With PBE, we obtain for Y4SbAsS3 (P-6m2) a volume of 26.2 Å³ per atom.
With r²SCAN+D3(BJ), we obtain for HfTaTe4 (P2/m) a volume of 28.6 Å³ per atom.
Calculations on rock-salt lead monosulfide with PBEsol yield a volume of 25.6 Å³ per atom. Experiment gives PbS (Fm-3m) a volume of 25.86 Å³/atom (120 K, diffraction).
With PBE, we obtain for HfTi2N3 (I4/mmm) a volume of 10.5 Å³ per atom.
With r2SCAN, we obtain for AlInB2N4 (Cm) a volume of 10.1 Å³ per atom.
With PBE, we obtain for Ge5C3 (P-43m) a volume of 14.9 Å³ per atom.
Calculations on Ag3As (trisilver arsenide) (P6_3/mmc) with PBE yield a volume of 18.2 Å³ per atom.
With PBEsol, we obtain for CaCoNiAs2 (I-4m2) a volume of 15.9 Å³ per atom.
With non-SCC DFTB (tight binding), we obtain for α-quartz silicon(IV) oxide a volume of 12.3 Å³ per atom. In the lab, it shows a volume of 12.58 Å³/atom (diffraction).
Calculations on CoNiGe2 (Pmn21) with PBE yield a volume of 13.5 Å³ per atom.
With MACE-MPA-0 (machine-learned potential), we obtain for Mg2SnGeO6 (R3) a volume of 10.8 Å³ per atom.
With PBE, we obtain for luzonite-type InGa3P4 (P-43m) a volume of 22.2 Å³ per atom.
Calculations on AgI (F-43m) with PBEsol yield a volume of 33.5 Å³ per atom. In the lab, it shows a volume of 34.31 Å³/atom (diffraction).
Calculations on Y2Sc4AlGaN8 (P1) with PBEsol yield a volume of 11.5 Å³ per atom.
Calculations on CuGaAl (F-43m) with PET-OMat-S (machine-learned potential) yield a volume of 16.1 Å³ per atom.
Calculations on Hg4ZnTe5 (P1) with PET-OMAD-S (machine-learned potential) yield a volume of 33.2 Å³ per atom.
Calculations on CaMg2 (P63/mmc) with PET-MAD-S 1.6 (machine-learned potential) yield a volume of 28.7 Å³ per atom. Experiment gives CaMg2 (P63/mmc) a volume of 28.74 Å³/atom (293 K, diffraction).
Calculations on Cu2Ag2In3Sn (Pmm2) with PET-OMat-S (machine-learned potential) yield a volume of 20.3 Å³ per atom.
Calculations on Sc3GaIn2N6 (Pm) with PET-OMat-S (machine-learned potential) yield a volume of 11.8 Å³ per atom.
With PBEsol, we obtain for TaWC (P3m1) a volume of 12.9 Å³ per atom.
With PBE, we obtain for Mg3Si2GeN6 (P31m) a volume of 11.7 Å³ per atom.
Calculations on R-Nb2O5 (C2/m) with PBEsol yield a volume of 13.8 Å³ per atom. Measurements on Nb2O5 (C2/m) find a volume of 14.64 Å³/atom (diffraction).
With rigid-ion Morse (force field), we obtain for ordered Mg0.125Zn0.875O (Fm-3m) a volume of 9.1 Å³ per atom.
With MEAM (force field), we obtain for WNi4 (I4/m) a volume of 11.7 Å³ per atom. Experimentally, WNi4 (I4/m) has a volume of 11.67 Å³/atom (diffraction).
Calculations on Ni2Cu3Au3 (P2/m) with EAM (force field) yield a volume of 13.6 Å³ per atom.
With PET-OMAD-S (machine-learned potential), we obtain for half-Heusler YAuSn (F-43m) a volume of 24.4 Å³ per atom. As measured, YAuSn (P63mc) has a volume of 22.87 Å³/atom (diffraction).
With PET-MAD-S 1.6+D3(BJ) (machine-learned potential), we obtain for Mo4Se5S3 (Cm) a volume of 19.7 Å³ per atom.
With rev-vdW-DF2, we obtain for Se2S (C2) a volume of 24.5 Å³ per atom.
With PBEsol, we obtain for SrPd2AsP (Fmm2) a volume of 18.3 Å³ per atom.
With LDA, we obtain for Ca2Au2Pb (P4/mbm) a volume of 23.3 Å³ per atom. As measured, it has a volume of 24.72 Å³/atom (293 K, diffraction).
With PET-OMat-S (machine-learned potential), we obtain for hcp lutecium a volume of 29.5 Å³ per atom. When it is measured, the volume is 29.50 Å³/atom (diffraction).
Calculations on Al4HfZrO10 (Amm2) with MACE-MPA-0 (machine-learned potential) yield a volume of 11.4 Å³ per atom.